At the rev-vdW-DF2 level, Ti2Pt2Ni2InAl in P-4m2, no. 115 shows a computed Eg of 0.0 eV. At the DFT-PBEsol level, RbCd5 in P6/mmm (on the lattice of RbAu5) shows an electrical resistivity at 300 K of 20 uOhm cm. At the vdW-DF-C09 level, FeSeS in Pmn21, no. 31 (+0.75% shear, axes [010] and [001]) shows an E_strain of 0.350 meV per atom and a shear stress component of 0.994 GPa. According to DFT-r2SCAN, Hg4S2SeTe in I-42m has a V/N of 29 Å^3/atom. According to vdW-DF, BaPdZn3 in I4mm, no. 107 (remark: doubtful: it includes the strain energy of another functional's geometry) has a ΔHf of -0.5 eV per atom. According to DFT-PBEsol, scheelite SrWO4 (+1.6% strain along [110], no Poisson relaxation) has an E_strain of 1.462 meV per atom and an applied uniaxial stress (σ > 0 for tension) of 1.967 GPa. According to DD-r2SCANH, TlTeS in P1, no. 1 has a computed Eg of 1.6 eV. At the DFT-PBEsol level, Pb3CdSe4 in C2/m, no. 12 shows a computed direct band gap of 0.687 eV. According to BEEF-vdW, wurtzite MgSe (biaxial ε∥ = +1.5%, (11-20) plane) has a V/N of 28 Å^3/atom. According to PET-OMat-S (machine-learned potential), LaYCo in Immm, no. 71 (+1.6% strain along [100], no Poisson relaxation) has a lowest zone-centre optic mode frequency (negative when imaginary) of 39.00 cm^-1. At the HSE06+D3(BJ) level, CeHCl2 in P63/mmc, no. 194 shows a ΔHf of -2.1 eV per atom. At the DFT-PBEsol level, NbZr3C2N2 in Cmmm, no. 65 shows a computed Eg of 0.0 eV. At the MACE-MPA-0 (machine-learned potential) level, V6PtZn in Pm-3, no. 200 shows an incompressibility of 155 GPa. According to PBEsol+D3(BJ), LiAlC in F-43m has a CBM effective mass of 0.26 m0. According to DFT-PBEsol, MnNi4 in Immm has a ΔHf of 0.0 eV per atom. At the r2SCAN-L level, AgAu in P4/nmm (on the lattice of AgIn) (remark: doubtful) shows an average band velocity magnitude at EF of 10.85 10⁵ m/s. At the DFT (LDA) level, InAlPAs in R3m, no. 160 shows a V/N of 23 Å^3/atom. According to DFT-r2SCAN, Hf2SiGe in Pmn21, no. 31 has a V/N of 18 Å^3/atom. According to r2SCAN+rVV10, Zr2Pt2GaP in I-42d, no. 122 has a ΔHf of -1.1 eV per atom. At the mBJ level, β-BeO shows an absorption edge at α = 10 μm⁻¹ of 10.02 eV, a reflectance at 589 nm of 5.009 %, a n at 589 nm of 1.577, an Im(ñ) at 589 nm of 0.000, a n at 193 nm of 1.660 and an Im(ñ) at 193 nm of 0.000. When BeO (P63mc) is measured, the refractive index is 1.724 (at 589 nm). According to DFT (LDA), corundum-type In2O3 (biaxial ε∥ = -0.75%, (11-20) plane) has a V/N of 12 Å^3/atom. In the lab, unstrained In2O3 (R-3c) shows a volume of 12.61 Å³/atom (diffraction). According to PET-OMat-S (machine-learned potential), La2NiTe in R-3m has a lowest zone-centre optic mode frequency (negative when imaginary) of 61.49 cm^-1. At the DFT (LDA) level, CaTlInBr2Cl2 in Cm, no. 8 (remark: doubtful: it relaxed to a cell whose proportions differ from the given one's by over 8%) shows a directionally averaged hole effective mass (harmonic mean) of 0.746 m0. According to PET-MAD-S 1.6 (machine-learned potential), Ba2Ca2SiGeS8 in Pm has a largest normal-mode wavenumber at the simulation cell's Brillouin-zone center of 543.1 cm^-1. At the DFT-r2SCAN level, Ca2Sn3O8 in C2/m, no. 12 shows a lowest zone-centre optic mode frequency (negative when imaginary) of 120.9 cm^-1, an average high-frequency dielectric constant of 3.442 and a directionally averaged long-wavelength refractive index of 1.855. According to DFT-r2SCAN, MgYAlPb2 in P3m1, no. 156 has a V/N of 27 Å^3/atom. According to HSE12s, InB3Sb2As2 in Amm2, no. 38 has a density of states N(E) averaged over approximately EF ± 0.2 eV of 0.140 states/eV per atom. At the PET-MAD-S 1.6 (machine-learned potential) level, LiScAuGa in F-43m shows a V/N of 17 Å^3/atom. At the DFT-PBEsol level, Pb2Zn2STe3 in Pm shows a ΔHf of -0.3 eV per atom. At the DFT-r2SCAN level, ZrAl2Mn3 in P4/mmm (remark: without LO-TO splitting) shows a top zone-centre optical mode of 291 cm^-1. At the AM05 level, Ba4Hf3ZrO12 in P4/mmm, no. 123 shows a V/N of 14 Å^3/atom. At the DFT-r2SCAN level, orthorhombic SrPbO3 shows a largest normal-mode wavenumber at the simulation cell's Brillouin-zone center of 598.5 cm^-1.